DFT results

- Hg3TlO2 (Pmma): MACE-MPA-0 (machine-learned potential) (remark: doubtful: it relaxed to a cell whose proportions differ from the given one's by over 8%; without LO-TO splitting) highest zone-center phonon frequency 509 cm-1
- Sn2VSe3Te3 (P3m1): DFT-LDA net magnetic moment 0.00 μB/atom
- ordered In0.5Ga0.5Te (I4/mcm), (001) biaxial strain, ε = +3.6%: DFT (PBE) energy relative to the unstrained cell 8.189 meV/atom, mean in-plane stress, positive in tension 1.205 GPa
- RuMo (P4/mmm): DFT (PBE) volume 15.0 Å³/atom
- Mo4TaTi (Amm2), uniaxial strain ε = +2.4% along [001]: r2SCAN meta-GGA density of states within about 0.2 eV of the Fermi level 0.641 states/eV per atom
- SnZrPb2O6 (Pmm2), uniaxial strain ε = -1.5% along [100]: mBJ calculated band gap 3.64 eV
- MgSnTa2O8 (Amm2), on the lattice of MgSnV2O8: HSE06 hybrid DFT calculated band gap 3.10 eV
- ordered Ba0.5Ca0.5HfO3 (Amm2): DFT (PBEsol) (remark: doubtful: two programs disagree under PBEsol) hole mass (harmonic mean over directions) 1.860 m_e
- WO3 (Pm-3m), +1.5% biaxial strain in the (110) plane: rVV10 (remark: doubtful) mean electron effective mass 0.25 m_e; vs measured: unstrained WO3 (P21/c): electron mass = 0.9 m_e (298 K, approximate value)
- SbNiO3 (P4mm): PW91 (remark: doubtful: it includes the strain energy of another functional's geometry) formation energy -0.85 eV/atom
- Ga3Nd (Pm-3m), (001) biaxial strain, ε = -1.6%: DFT (PBEsol) (remark: doubtful: differences from other cells or methods may come from unequal k-meshes, smearings or other settings) largest spin moment on one atom 3.156 μB
- SnNiAg2 (Pmm2): DFT (PBE) volume 17.3 Å³/atom
- Ti2SrGeO6 (P4/mmm): WC calculated band gap 1.98 eV
- NaLiS2 (P3m1): PBE+D3(BJ) hole mass (harmonic mean over directions) 1.458 m_e
- InBNBi (Cm): rev-vdW-DF2 density of states within about 0.2 eV of the Fermi level 0.335 states/eV per atom, mean Fermi velocity 6.863 10⁵ m/s
- Pb2Sn2CGe3 (R3m): DFT (PBEsol) volume 26.8 Å³/atom
- ordered In0.5Ga0.5N (P3m1), biaxially strained by +1.5% in the (0001) plane, cell otherwise fixed: PET-OMAD-S (machine-learned potential) energy relative to the unstrained cell 6.241 meV/atom, mean in-plane stress, positive in tension 4.774 GPa
- PtWSe4 (P3m1): GFN1-xTB (tight binding) density of states within about 0.2 eV of the Fermi level 0.401 states/eV per atom
- ordered Sc0.5Al0.5N (R-3m): DFT (PBE) density 4.154 g/cm³, mean distance to the nearest neighbour 2.128 Å, lattice constant a 3.057 Å, lattice constant c 14.81 Å, mean distance from the Al site to its 6 nearest neighbours 2.101 Å
- rock salt lead monotelluride, (111) biaxial strain, ε = +2.4%: GFN1-xTB (tight binding) volume 30.4 Å³/atom; vs measured: unstrained PbTe (Fm-3m): volume = 33.90 Å³/atom (diffraction)
- MnZnTe2 (Pmmm): optB88-vdW net magnetic moment 0.00 μB/atom
- ordered NaCl0.8Br0.2 (R-3m), (0001) biaxial strain, ε = -2.4%: DFT (PBEsol) lattice constant a 3.906 Å, lattice constant c 50.05 Å, density 2.536 g/cm³, mean distance to the nearest neighbour 2.795 Å, shortest distance from Na to its first shell of neighbours 2.784 Å, longest distance from Na to its first shell of neighbours 2.892 Å
- ordered In0.25Ga0.75P0.75Sb0.25 (Pmm2): GFN1-xTB (tight binding) volume 24.3 Å³/atom
- BaAl2B2O7 (R32): DFT (PBEsol) lattice constant a 5.017 Å, lattice constant c 24.50 Å, density 3.030 g/cm³, mean distance to the nearest neighbour 1.565 Å, shortest distance from O to its first shell of neighbours 1.376 Å, longest distance from O to its first shell of neighbours 1.685 Å; vs measured: a = 5.001, c = 24.378 Å